First-principles data

With r2SCAN, we obtain for AgNaCl2 (P4/mmm) (1 + 1 superlattice) a volume of 21 Å³/atom.
Calculations on a 2D form of GeSc2Se2Te2 (two layers, turned 180°, Se over Se) with rev-vdW-DF2 (remark: doubtful) yield a work function of 5.4 eV.
Calculations on a 2D form of WSeTe with PBE+D3(BJ) yield an energy of formation of -0.2 eV/atom.
With PBE, we obtain for Pt2LaGeSi (P4/nmm) a density of states within about 0.4 eV of the Fermi level of 0.516 states/eV per atom.
Calculations on AuNaO (Cmme) with SevenNet-l3i5 (machine-learned potential) yield a volume of 20 Å³/atom.
Measurements on Sr (Fm-3m) find a density of 2600 kg/m³ (α, fcc, 293 K) and a = 6.06 Å (fcc, 298 K). With PBEsol, we obtain for Sr (Fm-3m) a density of 2.807 g/cm³, a mean distance to the nearest neighbour of 4.185 Å, a lattice constant a of 5.919 Å and a mean distance from Sr to its 12 nearest neighbours of 4.185 Å.
With PBEsol, we obtain for cubic perovskite SnCsCl3 an energy of formation of -1.5 eV/atom.
In experiments on RhLaAs (I41md), the volume is 21.84 Å³/atom (diffraction). With r2SCAN, we obtain for RhLaAs (I4_1md) a volume of 22 Å³/atom.
Calculations on Fe2PtPd (Pmmm) with PBE (remark: doubtful: it includes the strain energy of another functional's geometry) yield an energy of formation of -0.1 eV/atom.
Calculations on NbPbSi2C2Sn2 (Pm) (1 + 1 superlattice) with PBEsol yield a mean distance from Pb to its 8 nearest neighbours of 3.198 Å and a mean distance from Nb to its 8 nearest neighbours of 2.992 Å.
Calculations on Sn2SiGeC4 (P-4m2) (1 + 1 superlattice) with WC yield a volume of 13 Å³/atom.
Calculations on Co2Mg2N (P4/mmm) with PBE (remark: not the ground state) yield a density of 4.551 g/cm³, a mean distance to the nearest neighbour of 2.125 Å, a lattice constant a of 4.337 Å, a lattice constant c of 3.500 Å and a mean distance from Mg to its 2 nearest neighbours of 2.169 Å.
Calculations on WTaSe4 (P-6m2) with PBE (remark: doubtful: it includes the strain energy of another functional's geometry) yield an energy of formation of -0.7 eV/atom.
With HSE06, we obtain for antifluorite Rb2Se (Fm-3m) a calculated band gap of 2.8 eV.
Calculations on a 2D form of ZrTe2 with LDA yield a work function of 5.1 eV.
Calculations on In2GaScO6 (P-3m1) (2 + 2 superlattice) with PBEsol (remark: doubtful) yield a hole mass (harmonic mean over directions) of 2.086 m_e.
With LDA, we obtain for a sheet of In2SeS (remark: doubtful: it includes the strain energy of another functional's geometry) an energy of formation of -0.5 eV/atom.
With LDA, we obtain for SnTiSi2Ge4 (P-42m) (1 + 1 superlattice) a density of states within about 0.4 eV of the Fermi level of 0.337 states/eV per atom.
Calculations on In3AlAs4 (Cm) with PBEsol yield a volume of 27 Å³/atom.
With r2SCAN+D3(BJ), we obtain for a 2D form of GaS (two layers, parallel, S over S) an ionization energy of 6.4 eV.
With PBE+D3, we obtain for a 2D form of Sb2SeTe2 a calculated band gap of 0.9 eV.
Calculations on Ga3SbPAs (Pm) (2 + 2 superlattice) with PET-OMat-S (machine-learned potential) yield a shear modulus (Hill average) of 36.90 GPa and a Young's modulus (Hill average) of 90.88 GPa.
With HSE06, we obtain for a 2D form of Zn2PI (two layers, parallel, I over P) (remark: doubtful) an ionization energy of 4.9 eV.
With PBE, we obtain for NaAgAuAs (Amm2) (1 + 1 superlattice) an energy of formation of -0.2 eV/atom.
Calculations on ordered Cd0.5Hg0.5S (P3m1) (3 + 3 superlattice) with PBE yield a volume of 26 Å³/atom.
Calculations on Ti4CN3 (Cmmm) with PBEsol yield an energy of formation of -1.7 eV/atom.
Experimentally, Au (P63/mmc) has a volume of 17.77 Å³/atom (diffraction). Calculations on hcp Au (P63/mmc) with MACE-MPA-0 (machine-learned potential) yield a volume of 18 Å³/atom.
Calculations on AlBiO3 (R3m) with r2SCAN yield a hole mass (harmonic mean over directions) of 1.374 m_e.
Calculations on a 2D form of ordered In0.5Ga0.5Se0.5Te0.5 (two layers, parallel, Se over a hollow) with HSE06@PBE yield a calculated band gap of 0.8 eV.
With r2SCAN, we obtain for a 2D form of Sb2Te3 (two layers, turned 180°, Te over Sb) (remark: doubtful) an electron affinity of 4.2 eV.
With r2SCAN, we obtain for a sheet of Ga2SeS (two layers, turned 180°, Se over Ga) a calculated smallest direct gap of 2.195 eV.
Calculations on Ni2Co2FeMn (P4mm) (1 + 1 superlattice) with MEAM (force field) yield a volume of 11 Å³/atom.